compound; symmetry; theory; average volume per atom [Å³/atom]; measured
Ba2SrHf2TiO9; Cmmm; PBEsol+U; 13.6; -
Al2TaVO8; I-4; DFT-r2SCAN; 9.6; -
Hf2SiGeO8; Immm; DFT-PBEsol; 10.6; -
Si2GeC; P-4m2; SCAN; 15.0; -
Al2Ga4Se3S3; Cm; r²SCAN+D3(BJ); 23.1; -
Ge5Si; Imm2; PET-MAD-S 1.6 (machine-learned potential); 22.4; -
Cd2ZnSTe2; Imm2; Stillinger-Weber (force field); 28.8; -
Cd4HgTe2Se3; Cm; DFT-PBEsol; 30.7; -
β-SbO2; C2/c; DFT-r2SCAN; 12.8; volume = 12.66 Å³/atom (diffraction)
Ga4AsN3; P-43m; PET-OMAD-S (machine-learned potential); 13.8; -
In2Al2AsSb3; Pm; PET-OMAD-S (machine-learned potential); 30.0; -
Mn2FeGe; Ama2; DFT-PBEsol; 11.4; -
ZrTaC2; R-3m; DFT-PBEsol; 11.7; -
MgGe3O4; P2_1/m; WC; 13.3; -
Ga2ScInO6; R3; DFT-r2SCAN; 10.9; -
Mn4Fe8Co3Ni; I4mm; DFT-r2SCAN; 12.1; -
Sc2Al2SiO8; C2/m; DFT-PBEsol; 10.1; -
HfZrTi2N2; Cmmm; PET-OMat-S (machine-learned potential); 14.1; -
TaMo5; P4/mmm; EAM (force field); 15.9; -
Mg2CuAuSn2; P-4m2; DFT-PBE; 21.7; -
HfZrSi2O8; I-4m2; MACE-MPA-0+D3(BJ) (machine-learned potential); 11.0; -
zinc-blende GaP; F-43m; DFT-PBE; 20.9; volume = 20.24 Å³/atom (diffraction)
ScSbSeTe2; R3m; PBE+D3(BJ); 27.7; -
CuPt-ordered In0.5Ga0.5P; R3m; DFT-PBEsol; 22.8; -